At the DD-r2SCANH with spin-orbit coupling level, Zn5TeS4 [I-4m2] shows an excess of the least direct gap over the band gap by DD-r2SCANH of 0.00 eV. At the HSE06 level, Mg6Se5S [C2/m] shows a calculated least direct gap of 2.89 eV. At the r2SCAN level, La8Ge5Bi [I-4] shows a bulk modulus of 52 GPa. According to r2SCAN, monoclinic Li2SnO3 [C2/c] has a bulk modulus of 99 GPa. According to r2SCAN, Nd2O3 [Ia-3] (remark: 4f moments left out) has a net magnetic moment of 0.0 μB per atom. According to r2SCAN+U, NdVO3 [P21/m] (remark: 4f moments left out) has a largest atomic moment of 1.49 μB, a magnetisation of 0.00 T and a lead of parallel spins over the best other order of -17 meV per magnetic atom. At the r2SCAN level, Hf4N5 [I4/m] shows a bulk modulus of 228 GPa. At the r2SCAN+rVV10 level, YInTe3 [R3m] shows a formation energy of -1.0 eV per atom. According to r2SCAN, a (001) slab of Al2CS [Pna2_1] (remark: may be polar) has a surface energy of 1.6 J/m². According to r2SCAN, Sr7In3O2 [Cmmm] has a shear modulus of 27 GPa and a Young's modulus of 67 GPa. At the r2SCAN+rVV10 level, Tl2Ni3S4 [Fmmm] shows a volume of 20 Å³ per atom. At the r2SCAN level, inverse Heusler Fe2CoGa shows a bulk modulus of 172 GPa. According to r2SCAN, TiNb2N4 [Cmcm] has a net magnetic moment of 0.0 μB per atom. At the r2SCAN+rVV10 level, Y2O2(O2) [C2/m] shows a density of 5.24 g/cm³, an energy above competing phases of -15 meV/atom and a cohesive energy of 6.62 eV/atom. According to r2SCAN, Nb6Si5 [Ibam] has a volume of 16 Å³ per atom. According to r2SCAN, a (116) slab of In2GaP3 [I-4m2] has a surface energy of 0.7 J/m². At the a hydrogen-like model (on r2SCAN's band mass) level, a silicon-for-gallium substitution (Si(Ga)) in Ga8BiAs7 [F-43m] (remark: a hydrogen-like estimate) shows a defect's donor level by HSE06, below the conduction-band bottom of 0.00 eV and a defect's deepest level by HSE06, from the nearer band edge of 0.00 eV. At the r2SCAN+rVV10 level, double perovskite Cs2NaYCl6 shows a volume of 30 Å³ per atom. As measured, it has a volume of 30.97 Å³/atom (diffraction). At the r2SCAN level, TiNb3Ni12 [Pmm2] shows a calculated band gap of 0.0 eV. According to r2SCAN, Ba2PCl [R-3m] has a net magnetic moment of 0.0 μB per atom. According to r2SCAN, t-ZrO2 has a density of 6.03 g/cm³, an energy above competing phases of 27 meV/atom and a cohesive energy of 7.51 eV/atom. Experiment gives it a density of 6.1 g/cm³ (tetragonal, high-temperature form). Experiment gives ZrO2 (phase not stated) a cohesive energy of 7.573 eV per atom (heats of formation). At the r2SCAN level, Cu2PS4 [I-42m] shows a bulk modulus of 49 GPa. According to r2SCAN, the (101) surface of AgSbTeO6 [Imma] (on: anion) has an adsorption energy of H on an anion of -2.45 eV. According to r2SCAN, YCoO3 [Pnma] has a density of 6.37 g/cm³ and an energy above competing phases of 14 meV/atom.